{"compound": "triclinic NaLi5Cl3Br3", "space_group": "P1, no. 1", "method": "r2SCAN+rVV10", "volume [Å³/atom]": 23.5}
{"compound": "hexagonal Na3Sr3AsSb2", "space_group": "P-62m, no. 189", "system": "under 4.5 GPa", "method": "GGA-PBEsol", "volume [Å³/atom]": 26.5}
{"compound": "orthorhombic Ca3SiO", "space_group": "Imma, no. 74", "method": "GGA-PBEsol", "volume [Å³/atom]": 20.2, "observed": "Ca3SiO (Pnma): volume = 20.98 Å³/atom (diffraction)"}
{"compound": "rhombohedral CaCu4Bi2", "space_group": "R-3m, no. 166", "method": "r²SCAN", "volume [Å³/atom]": 19.5}
{"compound": "rhombohedral ordered Mg0.25Zn0.75Se", "space_group": "R3m, no. 160", "method": "vdW-DF3-opt2", "volume [Å³/atom]": 23.4}
{"compound": "monoclinic In2GeBi2", "space_group": "C2/m, no. 12", "method": "GGA-PBEsol", "volume [Å³/atom]": 26.7}
{"compound": "orthorhombic Ag2SiS3", "space_group": "Cmc21, no. 36", "method": "GGA-PBEsol", "volume [Å³/atom]": 20.5}
{"compound": "RbNaTl2BrCl3", "space_group": "Pm", "method": "r²SCAN", "volume [Å³/atom]": 32.9}
{"compound": "hexagonal AgSn2", "space_group": "P63/mmc, no. 194", "method": "HSE", "volume [Å³/atom]": 24.0}
{"compound": "hexagonal BaTiAs2", "space_group": "P63/mmc, no. 194", "method": "r²SCAN", "volume [Å³/atom]": 24.6}
{"compound": "orthorhombic ordered Mg0.5Cd0.5S0.5Te0.5", "space_group": "Pmm2, no. 25", "system": "biaxially strained by -1.5% in the (001) plane", "method": "PET-MAD-S 1.6+D3(BJ) (machine-learned potential)", "volume [Å³/atom]": 28.1}
{"compound": "rhombohedral MgAgCl3", "space_group": "R-3, no. 148", "system": "biaxially strained by +1.5% in the (0001) plane", "method": "PBEsol+D3(BJ)", "remark": "doubtful: it relaxed to a cell whose proportions differ from the given one's by over 8%", "volume [Å³/atom]": 20.5}
{"compound": "InGa2AlAs4", "space_group": "Pmm2", "system": "+0.8% biaxial strain in the (001) plane", "method": "PET-OMAD-S (machine-learned potential)", "volume [Å³/atom]": 24.3}
{"compound": "monoclinic In4Al2AsPSb4", "space_group": "C2, no. 5", "system": "under 2 GPa", "method": "r²SCAN", "volume [Å³/atom]": 29.2}
{"compound": "orthorhombic MnCo2Sn3", "space_group": "Cmmm, no. 65", "method": "GGA-PBEsol", "volume [Å³/atom]": 17.0}
{"compound": "trigonal LaYCu2S4", "space_group": "P-3m1, no. 164", "system": "biaxially strained by -0.75% in the (11-20) plane", "method": "PET-OMat-S+D3(BJ) (machine-learned potential)", "volume [Å³/atom]": 26.6}
{"compound": "rhombohedral ordered CdS0.4Se0.6", "space_group": "R3m, no. 160", "method": "PET-OMat-S+D3(BJ) (machine-learned potential)", "volume [Å³/atom]": 27.2}
{"compound": "orthorhombic N2O", "space_group": "Pnma, no. 62", "method": "PBEsol+D3(BJ)", "volume [Å³/atom]": 15.7}
{"compound": "tetragonal YGe2", "space_group": "I4/mmm, no. 139", "method": "HSE", "volume [Å³/atom]": 23.1}
{"compound": "tetragonal GdCuOSe", "space_group": "P4/nmm, no. 129", "method": "HSE", "volume [Å³/atom]": 16.9}
{"compound": "Mg2CdO3", "space_group": "P-3m1", "system": "+1.6% biaxial strain in the (10-10) plane", "method": "r²SCAN", "volume [Å³/atom]": 10.8}
{"compound": "scheelite ScVO4", "system": "biaxially strained by +0.75% in the (001) plane", "method": "GGA-PBEsol", "volume [Å³/atom]": 10.4, "observed": "unstrained ScVO4 (I41/amd): volume = 11.79 Å³/atom (296 K, diffraction)"}
{"compound": "orthorhombic RbKAuSb", "space_group": "Ama2, no. 40", "method": "r²SCAN", "volume [Å³/atom]": 36.0}
{"compound": "tetragonal BNbO4", "space_group": "I-4, no. 82", "method": "vdW-DF3-opt1", "volume [Å³/atom]": 17.5, "observed": "BNbO4 (I41/amd): volume = 8.81 Å³/atom (diffraction)"}